{"compound": "Co₃TaH", "space_group": "P6₃/mmc", "method": "r2SCAN meta-GGA", "formation energy per atom [eV atom⁻¹]": -0.10}
{"compound": "LuBiF6", "space_group": "P-6m2", "method": "r2SCAN meta-GGA", "formation energy per atom [eV atom⁻¹]": -3.41}
{"compound": "(CO2)(Br2)", "space_group": "C2/m", "method": "r2SCAN+rVV10", "formation energy per atom [eV atom⁻¹]": -0.75}
{"compound": "Pd₁₁Hf₈", "space_group": "C2/m", "method": "r2SCAN meta-GGA", "formation energy per atom [eV atom⁻¹]": -0.68}
{"compound": "ZnKRbBr₄", "space_group": "Cmcm", "method": "r2SCAN meta-GGA", "formation energy per atom [eV atom⁻¹]": -1.60}
{"compound": "Fe2O3", "space_group": "P42/ncm", "method": "r2SCAN+U", "formation energy per atom [eV atom⁻¹]": -1.47, "measured": "Fe2O3 (hematite, R-3c): formation enthalpy = -824.4 kJ/mol (298 K)"}
{"compound": "Mn2Os", "space_group": "Cmcm", "method": "r2SCAN meta-GGA", "formation energy per atom [eV atom⁻¹]": -0.07}
{"compound": "NaMn2SbTe", "space_group": "I41md", "method": "r2SCAN+rVV10", "formation energy per atom [eV atom⁻¹]": -0.53}
{"compound": "Ba3RhH5", "space_group": "I4/mcm", "method": "r2SCAN meta-GGA", "formation energy per atom [eV atom⁻¹]": -0.48}
{"compound": "hexagonal perovskite NiRbCl₃", "method": "r2SCAN+rVV10", "formation energy per atom [eV atom⁻¹]": -1.64}
{"compound": "V₃K₃O₈", "space_group": "P3̄m1", "method": "r2SCAN+U", "formation energy per atom [eV atom⁻¹]": -2.45}
{"compound": "NiMg₃S₄", "space_group": "R3̄m", "method": "r2SCAN meta-GGA", "formation energy per atom [eV atom⁻¹]": -1.33}
{"compound": "Mo2ReGaGe5", "space_group": "I4mm", "method": "r2SCAN meta-GGA", "formation energy per atom [eV atom⁻¹]": -0.07}
{"compound": "ordered Mg₀.₅Zn₀.₅S", "space_group": "I4̄2d", "method": "r2SCAN+rVV10", "formation energy per atom [eV atom⁻¹]": -1.29}
{"compound": "Gd2Re2Ni15", "space_group": "R-3m", "method": "r2SCAN meta-GGA", "formation energy per atom [eV atom⁻¹]": -0.14}
{"compound": "Ni₂O₃", "space_group": "R3̄", "method": "r2SCAN+rVV10", "formation energy per atom [eV atom⁻¹]": -1.14, "measured": "Ni2O3 (phase not stated): formation enthalpy = -489.5 kJ/mol"}
{"compound": "KInSn2", "space_group": "P212121", "method": "r2SCAN meta-GGA", "formation energy per atom [eV atom⁻¹]": -0.28}
{"compound": "PbI2", "space_group": "P-62m", "method": "DFT (PBE)", "formation energy per atom [eV atom⁻¹]": -0.53, "measured": "PbI2 (P-3m1): formation enthalpy = -175.5 kJ/mol (standard enthalpy quoted from a thermochemical table)"}
{"compound": "PbPtBr6", "space_group": "R-3", "method": "r2SCAN+rVV10", "formation energy per atom [eV atom⁻¹]": -0.58}
{"compound": "FeCaNaF₆", "space_group": "P312", "method": "r2SCAN+U", "formation energy per atom [eV atom⁻¹]": -3.26}
{"compound": "NiLuP", "space_group": "F4̄3m", "method": "r2SCAN meta-GGA", "formation energy per atom [eV atom⁻¹]": -1.04}
{"compound": "Al₃Li₃Se₄S₂", "space_group": "Pna2₁", "method": "r2SCANh", "formation energy per atom [eV atom⁻¹]": -1.37}
{"compound": "RuNaP", "space_group": "P4/nmm", "system": "no spin", "method": "r2SCAN meta-GGA", "formation energy per atom [eV atom⁻¹]": -0.69}
{"compound": "double perovskite WNiBa₂O₆", "method": "DFT (PBE)", "formation energy per atom [eV atom⁻¹]": -2.30}